{"formula": "cubic perovskite PbSnO3", "sg": "Pm-3m", "xc": "optB88-vdW", "volume per atom [Å³ per atom]": 14.2, "measured": "PbSnO3 (Fd-3m): volume 15.39 Å³/atom (diffraction)"}
{"formula": "hafnium(IV) sulfide", "case": "two-dimensional structure", "xc": "GGA-PBE", "electron affinity (EA) [eV]": 5.15}
{"formula": "γ-nickel", "xc": "DFT-LDA", "stiffness matrix element C12 [GPa]": 214.2, "stiffness matrix element C44 [GPa]": 157.9, "max. atomic spin moment m_s [μB]": 0.618, "Poisson's ratio from the Hill-averaged bulk and shear moduli": 0.310, "polycrystalline longitudinal elastic wave velocity v_l [km s⁻¹]": 6.486, "S-wave velocity of the polycrystalline material [km s⁻¹]": 3.401, "measured": "C12 147.3 GPa (cubic, single crystal, 298 K), C44 124.7 GPa (fcc), ordered moment 0.6 μB (for Ni, reduced to saturation at 0 K), Poisson's ratio 0.3 (annealed), longitudinal speed of sound 6.04 km/s (polycrystal, 295 K), transverse speed of sound 3 km/s (polycrystal, 295 K)"}
{"formula": "hexagonal Nd5Co19B6", "sg": "P6/mmm, No. 191", "xc": "GGA-PBE", "enthalpy of formation [eV per atom]": -0.25}
{"formula": "VPtS2Se2", "case": "two-dimensional structure", "xc": "HSE", "net magnetic moment μ [Bohr magnetons per atom]": 0.22}
{"formula": "tetragonal ordered Sn0.5Si0.5C", "sg": "P-4m2, No. 115", "case": "biaxially strained by +1.6% in the (001) plane", "xc": "PBE0", "calculated band-gap energy [eV]": 2.95}
{"formula": "tetragonal BaTiO3", "sg": "P4mm", "case": "+2% biaxial strain in the (001) plane", "xc": "CHGNet 0.3.0+D3(BJ) (machine-learned potential)", "volume per atom [Å³ per atom]": 13.3, "measured": "unstrained BaTiO3 (P4mm): volume 12.81 Å³/atom (298 K, diffraction)"}
{"formula": "tetragonal yttrium orthotantalate", "sg": "I-4m2, No. 119", "case": "biaxially strained by +2.4% in the (001) plane", "xc": "GGA-PBEsol", "volume per atom [Å³ per atom]": 14.9, "measured": "unstrained YTaO4 (P2/c): volume 12.25 Å³/atom (diffraction)"}
{"formula": "trigonal AgCuAl", "sg": "P3m1, No. 156", "case": "-2.4% [0001] uniaxial strain", "xc": "EAM (force field)", "volume per atom [Å³ per atom]": 15.2}
{"formula": "rhombohedral ordered MgSn0.5Si0.5O3", "sg": "R3, No. 146", "case": "biaxially strained by +3% in the (0001) plane", "xc": "r²SCAN", "volume per atom [Å³ per atom]": 10.4}
{"formula": "SnGe4S2Se3", "sg": "R3m", "xc": "r2SCAN+rVV10", "enthalpy of formation [eV per atom]": -0.26}
{"formula": "zinc-blende InP", "sg": "F-43m", "case": "+0.5% biaxial strain in the (001) plane", "xc": "Vashishta (force field)", "remark": "without LO-TO splitting", "highest Γ-point phonon frequency [cm⁻¹]": 317, "measured": "unstrained InP (zinc blende, F-43m): highest zone-centre phonon 305 cm⁻¹ (single crystal, 300 K, Raman scattering)"}